First-principles data

monoclinic Sr₅Ca₃N₄Se [#8] by DFT-PBEsol (remark: doubtful: the gap is so narrow that the bands may be inverted) → hole mass (harmonic mean over directions) 0.518 m_e
monoclinic indium bismuth oxide InBiO₄ [#13], +3% isotropic strain within the (001) plane by DFT-r2SCAN → volume 13.5 Å³/atom
orthorhombic hafnium titanium oxide HfTi₂O [#65] by DFT-PBEsol → transverse speed of sound in a polycrystal 3.433 km/s, elastic Debye temperature 468.6 K
orthorhombic barium zinc bismuth phosphide BaZn₂BiP [#22] by DFT-PBEsol → density of states within about 0.4 eV of the Fermi level 0.262 states/eV per atom, highest zone-centre vibration of the computed cell 214.9 cm⁻¹, energy of mixing from BaZn2Bi2 and BaZn2P2 in the I4/mmm structure 87.40 meV/atom
monoclinic KNaIn₂I₂Br₂ [#10] by DFT-PBEsol (remark: doubtful: the cell and its end members may not have kept one structure) → energy of mixing from KNaIn2I4 and KNaIn2Br4 in the P2/m structure 9.662 meV/atom
rhombohedral cesium scandium oxide CsScO₂ [#166] by PET-MAD-S 1.6 (machine-learned potential) → shear modulus (Hill average) 59.06 GPa, Young's modulus (Hill average) 147.5 GPa, elastic constant C11 223.2 GPa, elastic constant C12 68.99 GPa, elastic constant C13 27.44 GPa, elastic constant C33 196.0 GPa
orthorhombic vanadium tungsten oxide VWO₅ [#38] by optB88-vdW → calculated band gap 0.00 eV
tetragonal barium lithium selenide BaLi₂Se₂ [#139] by DFT-r2SCAN (remark: doubtful) → mean electron mass 0.50 m_e
trigonal Y₂CF₂ [#164] by DFT-PBEsol → energy of formation -2.47 eV/atom
Ti3WC2As2 [P3m1] by DFT-HSE06 → calculated band gap 0.00 eV
tetragonal yttrium nitride Y₂N [#141] by DFT-r2SCAN → lattice constant a 4.833 Å, lattice constant c 10.69 Å, density 5.100 g/cm³, mean distance to the nearest neighbour 2.426 Å
tetragonal Mg-Cd-Pt-In compound MgCdPt₂In₂ [#115], +1% isotropic strain within the (001) plane by DFT-r2SCAN → strain normal to the (001) plane -1.094 %
monoclinic Ag₂CdGeSe₃Te [#8], -0.8% isotropic strain within the (010) plane by PET-OMat-S (machine-learned potential) → energy relative to the unstrained cell 0.677 meV/atom, mean in-plane stress, positive in tension -0.480 GPa
trigonal lithium rhodium sulfide LiRhS₂ [#164] by DFT-r2SCAN → lattice constant a 3.563 Å, lattice constant c 5.717 Å, density 4.597 g/cm³, mean distance to the nearest neighbour 2.452 Å, shortest distance from Rh to its first shell of neighbours 2.393 Å, longest distance from Rh to its first shell of neighbours 2.393 Å
tetragonal Co-Ni-Sn compound CoNiSn₄ [#123] by r²SCAN+rVV10 → calculated band gap 0.00 eV
α-quartz germanium oxide by r²SCAN+D3(BJ) → volume 13.3 Å³/atom; vs lab value: volume 13.53 Å³/atom (diffraction)
PtSe2 [Fd-3m] by DFT-r2SCAN → density 8.183 g/cm³, mean distance to the nearest neighbour 2.514 Å, lattice constant a 10.46 Å, mean distance from the Se site to its 3 nearest neighbours 2.514 Å; vs lab value: PtSe2 (P-3m1): density 9.53 g/cm³
rhombohedral barium strontium tungsten oxide Ba₂SrW₂O₉ [#166] by DFT-r2SCAN (remark: doubtful) → hole mass (harmonic mean over directions) 1.653 m_e
In2Al2SbAs3 [Cm] by DFT-r2SCAN → energy of formation -0.43 eV/atom
trigonal VWSe₃Te [#156] by r²SCAN+D3(BJ)-ATM → net moment 0.16 μB/atom
monoclinic CuGe₂As₃ [#8] by DFT-PBEsol → density of states within about 0.4 eV of the Fermi level 0.143 states/eV per atom
tetragonal Ta-Rh-Cu compound TaRhCu₂ [#139] by DFT-r2SCAN → density 12.53 g/cm³, mean distance to the nearest neighbour 2.628 Å, lattice constant a 3.716 Å, lattice constant c 7.888 Å, mean distance from the Rh site to its 12 nearest neighbours 2.682 Å
tetragonal VNbCN [#129] by DFT-PBEsol → density 7.217 g/cm³, mean distance to the nearest neighbour 2.056 Å, lattice constant a 3.017 Å, lattice constant c 8.590 Å, mean distance from the Nb site to its 6 nearest neighbours 2.162 Å
cubic Mn-Ga compound MnGa₄ [#229], under an applied pressure of 8 GPa by rMS-RPBEl → net moment 0.00 μB/atom
tetragonal Rh-Mn-Al compound Rh₂MnAl [#123] by optB88-vdW → calculated band gap 0.00 eV
orthorhombic magnesium mercury oxide MgHg₂O₃ [#25] by DFT-PBEsol → energy of formation -1.02 eV/atom
tetragonal Rh-Cd compound Rh₅Cd [#123], uniaxial [110] strain of +1.2% by DFT-r2SCAN → lattice constant a 2.749 Å, lattice constant c 11.60 Å, density 11.88 g/cm³, mean distance to the nearest neighbour 2.666 Å, shortest distance from Rh to its first shell of neighbours 2.638 Å, longest distance from Rh to its first shell of neighbours 2.886 Å
rhombohedral Co-Ni compound CoNi₃ [#166], +1.6% isotropic strain within the (0001) plane by DFT-PBEsol → net moment 0.90 μB/atom; vs lab value: unstrained CoNi3 (alloy, Fm-3m): saturation moment per atom 0.9625 μB (magnetic induction)
hexagonal lutetium scandium boride LuSc₃B₈ [#191] by DFT-HSE06 (remark: doubtful) → highest zone-centre vibration of the computed cell 814.6 cm⁻¹
tetragonal Ba-Zn-Al compound BaZnAl₃ [#107] by PET-OMat-S (machine-learned potential) → lowest optical phonon at the zone centre (negative if imaginary) 91.38 cm⁻¹
cubic hafnium zirconium nitride Hf₃ZrN [#221] by DFT-HSE06 → bulk modulus 150 GPa
orthorhombic Co-Cu compound CoCu₇ [#69] by BEEF-vdW → net moment 0.00 μB/atom